Calculated properties

Within MACE-MPA-0 (machine-learned potential), NaMgAlS3 (space group C2/c) is found to have a lowest zone-center optical phonon frequency (negative if imaginary) of -133.6 cm-1.
KNa$_2$Fe$_2$F$_7$ (space group I4/mmm, tetragonal) was studied in PBE+U, where its lattice parameter a equals 4.207 Å and its cell parameter along the c axis equals 19.67 Å.
Within DFT (PBEsol), ordered Hf$_{0.25}$Zr$_{0.75}$N (space group P$\bar{6}$m2, hexagonal) (-2.25% biaxial strain in the (0001) plane, other dimensions held) (remark: doubtful: the k-mesh, or the interpolation on it, may be too coarse) is found to have a D(E) averaged from about 0.2 eV below to about 0.2 eV above E$_F$ of 0.285 states/eV per atom.
Within r²SCAN+rVV10, Fe$_3$AlO$_6$ (space group R3, rhombohedral) is found to have a calculated band gap of 1.41 eV.
Within SevenNet-0 (machine-learned potential), CuNbO$_3$ (space group R$\bar{3}$, rhombohedral) is found to have an average volume per atom of 12.6 Å³ per atom. Measurements on CuNbO3 (C2/m) find a volume of 13.54 Å³/atom (diffraction).
Within PET-MAD-S 1.6 (machine-learned potential), SrLa (space group R$\bar{3}$m, rhombohedral) is found to have an average volume per atom of 42.5 Å³ per atom.
Within r2SCAN meta-GGA, PtCu$_2$Al$_3$ (space group Fmm2, orthorhombic) (at 4.5 GPa) is found to have an average volume per atom of 13.6 Å³ per atom.
Within MACE-MPA-0 (machine-learned potential), Ni$_6$TlAlN$_2$ (space group P4/mmm, tetragonal) (+0.75% biaxial strain in the (001) plane) is found to have a strain-induced change in total energy of 0.968 meV atom⁻¹ and an average in-plane normal stress (+ tensile, − compressive) of 1.788 GPa.
Within r2SCAN meta-GGA, Na$_2$Mn$_2$AsBi (space group P4mm, tetragonal) (remark: doubtful: it includes the strain energy of another functional's geometry) is found to have an enthalpy of formation of -0.36 eV atom⁻¹.
A sheet of ordered W$_{0.5}$Mo$_{0.5}$Te$_2$ (-0.75% uniaxial strain in its plane, at right angles to a shortest lattice vector) was studied in HSE06@PBE, where its calculated band gap equals 1.65 eV.
Within DFT (PBEsol), AuGaBi$_2$ (space group P3m1, trigonal) is found to have a D(E) averaged from about 0.2 eV below to about 0.2 eV above E$_F$ of 0.496 states/eV per atom.
PdNiSi$_2$ (space group Pmn2$_1$, orthorhombic) (+0.5% biaxial strain in the (100) plane) was studied in SevenNet-l3i5 (machine-learned potential), where its strain-induced change in total energy equals 0.185 meV atom⁻¹ and its average in-plane normal stress (+ tensile, − compressive) equals 0.432 GPa.
Li$_2$BiNbO$_6$ (space group R$\bar{3}$, rhombohedral) was studied in vdW-DF, where its lowest zone-center optical phonon frequency (negative if imaginary) equals 98.49 cm-1.
Within r2SCAN meta-GGA, AlBN$_2$ (space group P3m1, trigonal) (-3% biaxial strain in the (0001) plane) is found to have an average electron effective mass of 1.00 m_0.
tetragonal CsO$_2$ (at 1 GPa) was studied in DFT (PBE), where its D(E) averaged from about 0.2 eV below to about 0.2 eV above E$_F$ equals 2.185 states/eV per atom, its Fermi velocity averaged over the Fermi surface equals 0.894 10⁵ m/s, its polarization-averaged intraband plasma energy equals 1.745 eV, its intraband plasma frequency ω$_p$ (E ∥ ab) equals 1.343 eV, its ω$_p$ ∥ c equals 2.352 eV and its orientation-averaged ρλ product equals 14.62 10⁻¹⁶ Ω m².
ordered SnSe$_{0.25}$Te$_{1.75}$ (space group Pm, monoclinic) was studied in PBE+D3(BJ), where its D(E) averaged from about 0.4 eV below to about 0.4 eV above E$_F$ equals 0.437 states/eV per atom.
Within DFT (PBE), a sheet of TaWTe$_4$ is found to have a workfunction of 4.28 eV.
Within r2SCAN meta-GGA, ordered Mg$_{0.75}$Zn$_{0.25}$O (space group Pm$\bar{3}$m, cubic) (+2.25% shear strain between [001] and [110]) is found to have a static relative permittivity of 12.3.
Hf$_2$TiO$_6$ (space group P$\bar{3}$m1, trigonal) was studied in DFT (PBEsol), where its lattice parameter a equals 3.528 Å, its cell parameter along the c axis equals 8.496 Å, its density ρ equals 9.084 g/cm3, its mean nearest-neighbour distance equals 2.105 Å, its min. Ti–1NN distance equals 2.021 Å and its longest Ti bond length in the first coordination shell equals 2.126 Å.
Within GFN1-xTB (tight binding), TiMo$_3$Se$_8$ (space group P$\bar{6}$m2, hexagonal) (remark: doubtful: it relaxed to a cell whose proportions differ from the given one's by over 8%; without LO-TO splitting) is found to have an ω$_{max}$(Γ) of 288 cm-1.
GaZrTaO$_6$ (space group P4$_2$nm, tetragonal) (at 7.5 GPa) was studied in HSE06@PBE, where its calculated band gap equals 4.37 eV.
Within r2SCAN meta-GGA, spinel ZnIn$_2$O$_4$ is found to have an average electron effective mass of 0.20 m_0.
A sheet of In$_8$Te$_4$Se$_3$S (+1.5% biaxial strain in its plane) was studied in DFT (PBEsol), where its orientationally averaged effective hole mass (harmonic average) equals 0.224 m_0, its strain-induced change in total energy equals 3.057 meV atom⁻¹ and its average in-plane stress σ$_{2D}$ (+ tensile, − compressive) equals 0.880 N/m.
Within PET-OMat-S (machine-learned potential), CdHgZnSe3 (space group P3m1) is found to have a G$_{VRH}$ of 17.69 GPa, a Young's modulus E in the Hill approximation of 47.03 GPa, a c$_{11}$ of 71.46 GPa, a c$_{12}$ of 32.09 GPa, a c$_{13}$ of 30.54 GPa and a c$_{33}$ of 84.32 GPa.
Sr$_2$SnMnO$_6$ (space group P$\bar{3}$m1, trigonal) was studied in DFT (PBEsol) (remark: not the ground state), where its density ρ equals 5.329 g/cm3, its mean nearest-neighbour distance equals 2.053 Å, its lattice parameter a equals 5.544 Å, its cell parameter along the c axis equals 5.209 Å and its average of the 6 shortest interatomic distances from the Sn site equals 2.084 Å.
CaPb$_2$ (space group P6$_3$/mmc, hexagonal) (-2% biaxial strain in the (0001) plane) was studied in PET-OMat-S (machine-learned potential), where its strain-induced change in total energy equals 7.825 meV atom⁻¹ and its average in-plane normal stress (+ tensile, − compressive) equals -2.009 GPa.
A sheet of SnS was studied in HSE06 hybrid DFT, where its E$_{vac}$ − E$_{CBM}$ equals 3.49 eV.
Within HSE06@PBE, InGaO3 (space group R-3) (at 8 GPa) is found to have a calculated E$_g$ (direct) of 3.822 eV. In the lab, InGaO3 (β-Ga2O3 type, C2/m) at ambient pressure shows a band gap of 3.3 eV (approximate).
Within DFT (PBEsol), a sheet of GaS is found to have a calculated E$_g$ (direct) of 2.742 eV.
Within HSE06 hybrid DFT, rock-salt KCl (space group Fm-3m) is found to have a calculated E$_g$ (direct) of 6.500 eV. When it is measured, the band gap is 8.4 eV (direct).
Within SevenNet-l3i5 (machine-learned potential), LaMnO3 (space group Pnma) (+0.8% biaxial strain in the (001) plane) is found to have a strain-induced change in total energy of 0.899 meV atom⁻¹ and an average in-plane normal stress (+ tensile, − compressive) of 1.416 GPa.
Within PET-OMat-S (machine-learned potential), ordered Mg$_{0.5}$Cd$_{0.5}$Se (space group P3m1, trigonal) (P3m1 order with 25% unlike pairs) is found to have an enthalpy of formation of -0.94 eV atom⁻¹.